[PBE] MnFe2 (P-3m1), (0001) surface, 4.9 Å film: work function = 4.2 eV
[PBEsol] face-centered cubic silver, (111) facet, 9.6 Å film: work function = 4.6 eV [experimental value: work function 4.6 eV (single crystal, (111) face, UPS secondary electron cutoff)]
[PBE] W3Ge2Si4 (Fmm2), (100) facet, 4.6 Å film: work function = 4.7 eV
[optB86b-vdW] MoWSi4 (Cmmm), (010) surface, 11.7 Å film: work function = 4.6 eV
[LDA] NbWB2 (Amm2), (010) surface, 4.8 Å film: work function = 4.6 eV
[PBEsol] Hf2TiC3 (I4/mmm), (110) surface, 11.3 Å film: work function = 4.3 eV
[LDA] white tin (tin), (100) facet, 5.9 Å film: work function = 4.2 eV [experimental value: work function 4.4 eV ((100) face)]
[r2SCAN] Y2CO (R-3m), (10-10) facet, 6.0 Å film: work function = 3.5 eV
[r2SCAN] MgCu (P4mm), (110) facet, 4.4 Å film: work function = 3.7 eV
[PBEsol] CoCuAl (F-43m), (110) facet, 9.7 Å film: work function = 4.5 eV
[r2SCAN] PtTe (R-3m), isolated sheet, 1 layer: work function = 4.7 eV
[LDA] Cu2As (P4/nmm), (001) surface, 17.8 Å film: work function = 5.0 eV
[PBE] TaPO (P21/c), (010) surface, 8.5 Å film: work function = 4.5 eV
[PBEsol] hcp cadmium, (10-10) facet, 7.6 Å film: work function = 4.2 eV [experimental value: Cd (P63/mmc): work function 4.22 eV (relatively uncertain, contact potential difference)]
[PBEsol] Ta2CN (P3m1), (11-20) facet, 8.1 Å film: work function = 4.2 eV
[PBEsol] rock-salt tantalum carbide (Fm-3m), (110) facet, 9.4 Å film: work function = 4.1 eV [experimental value: TaC (Fm-3m): work function 3.7 eV (in vacuum, approximate)]
[PBE] tantalum nitride, thin (11-20)-oriented layer, about 7 Å thick: work function = 4.4 eV
[PBE+D3(BJ)] WReSe4 (Cm), isolated sheet, 2 layers: work function = 4.1 eV
[PBEsol] InCu3O2 (R-3m), (0001) facet, 9.7 Å film: work function = 4.7 eV
[PBE] bcc Fe (Im-3m), (111) surface, 12.2 Å film: work function = 3.9 eV [experimental value: work function 4.81 eV ((111) face)]
[PBEsol] δ′-dititanium nitride, (110) facet, 4.4 Å film: work function = 3.3 eV
[revTPSS] BiSbSe3, neutral Sb-site vacancy in a sheet, 35-atom cell: work function = 5.7 eV
[PBE] Ni4InSb (P-6m2), (11-20) facet, 8.6 Å film: work function = 4.5 eV
[PBEsol] WMo2 (Fmmm), (010) facet, 11.1 Å film: work function = 4.7 eV
[vdW-DF-C09] Li2AgCd, thin (110)-oriented layer, about 9 Å thick, with Hg for the outermost Ag: work function = 3.3 eV
[RPBE] ordered Zr0.5Ti0.5N (R-3m), (10-10) facet, 5.3 Å film: work function = 3.1 eV
[PBEsol] GeSn2N4 (P21/m), (010) surface, 5.0 Å film: work function = 5.7 eV
[vdW-DF-cx] NiRu (P4/mmm), (110) surface, 5.4 Å film: work function = 5.0 eV
[r2SCAN] WRuN (P4/nmm), (100) facet, 7.1 Å film: work function = 4.6 eV
[PBEsol] BiScSTe2 (R3m), isolated sheet, 2 layers (remark: doubtful): work function = 5.8 eV
[PBEsol] NiSeS (P2_1/c), (001) facet, 5.7 Å film: work function = 5.0 eV
[PBEsol] Ru2CoCu (Pmmm), (110) surface, 6.3 Å film (remark: doubtful): work function = 5.1 eV